DFT results

crystal  space group  system  functional  remark  ρ_ph(300 K) in the ab plane [uOhm cm]  phonon resistivity ρ_ph parallel to c at T = 300 K [uOhm cm]  electron-phonon coupling constant λ  conduction-electron mean free path at 300 K [nm]  experiment
WP  I41md, No. 109  -  r2SCAN meta-GGA  -  29.13  24.08  0.668  4.498  WP (Pnma): electron–phonon coupling constant = 0.453 (single crystal, by McMillan's formula, McMillan formula); WP (orthorhombic MnP-type (B31), Pnma): resistivity = 40 μΩ cm (single crystal, 295 K, four-probe resistivity)
RuB  P-6m2  -  r2SCAN meta-GGA  -  4.961  18.42  0.238  16.74  -
ordered Mg0.25Cd0.75  I4/mmm, No. 139  -  r2SCAN meta-GGA  -  6.515  6.526  0.497  13.68  Mg0.25Cd0.75 (ordered hcp, P63/mmc): electron–phonon coupling constant = 0.33 (approximate, from point-contact EPI function, point-contact spectroscopy)
Mo5Nb3  P4/mmm, No. 123  in the Ta5Nb3 lattice  r2SCAN meta-GGA  -  6.216  8.798  0.254  15.76  -
Y3Mg2Al  P4/mmm  on the lattice of Y3Ag2Al  r2SCAN meta-GGA  -  75.20  81.45  0.601  2.898  -
RuAl  P4/mmm, No. 123  -  r2SCAN meta-GGA  -  6.795  6.797  0.382  8.867  RuAl (Pm-3m): resistivity = 14.3 μΩ cm (polycrystal, 300 K, van der Pauw)
TaW6  R-3m, No. 166  -  r2SCAN meta-GGA  -  4.912  4.867  0.190  23.82  -
Nb4B2SnP  P-6m2, No. 187  -  r2SCAN meta-GGA  -  25.18  26.27  0.287  8.056  -
LaAg4Al2  I4/mmm, No. 139  -  r2SCAN meta-GGA  -  25.24  19.84  0.421  7.312  -
WRh3  P63/mmc, No. 194  -  r2SCAN meta-GGA  -  23.12  19.06  0.413  6.514  -
Hf4PdGa  I422, No. 97  -  r2SCAN meta-GGA  -  169.6  37.34  0.623  2.663  -
SrZnIn2Sn  I4mm, No. 107  -  r2SCAN meta-GGA  -  28.13  65.28  0.434  9.190  -
YSc2Ni3  P4/mmm  on the lattice of YSc2Pd3  r2SCAN meta-GGA  -  18.88  25.58  0.471  4.663  -
CaAu2Si  R-3m, No. 166  -  r2SCAN meta-GGA  doubtful  23.73  230.4  1.233  3.523  -
Zr4Cu  I4/mmm, No. 139  -  r2SCAN meta-GGA  -  46.72  92.14  0.591  3.337  -
MoNbCSn  P-3m1  -  r2SCAN meta-GGA  -  33.69  55.31  0.731  3.443  -
Li5Ga4  P-3m1  -  r2SCAN meta-GGA  -  12.55  12.01  0.268  17.71  -
HfV2  I4/mmm  -  r2SCAN meta-GGA  -  40.15  60.88  0.804  2.550  HfV2 (Fd-3m): resistivity = 70 μΩ cm (polycrystal, 293 K, four-probe); HfV2 (Laves phase, Fd-3m): electron–phonon coupling constant = 1
TiIn  P4/mmm, No. 123  in the TiAl lattice  GGA-PBEsol  -  8.263  21.48  0.210  10.99  -
Au2PtIn  I4/mmm  -  r2SCAN meta-GGA  -  12.86  14.07  0.591  7.764  -
Ti3V3Al2C4  P-3m1, No. 164  in the Ti3Ta3Al2C4 lattice  GGA-PBEsol  -  21.37  313.0  0.214  8.746  -
ScPt2Zn2Ga2  R-3m, No. 166  -  r2SCAN meta-GGA  -  12.44  53.12  0.457  7.957  -
Mg4LiAg2  R-3m, No. 166  -  r2SCAN meta-GGA  -  5.930  12.43  0.272  18.77  -
Hf2TiCN2  I4/mmm, No. 139  in the Hf2ZrCN2 lattice  r2SCAN meta-GGA  -  18.63  51.37  0.595  4.743  -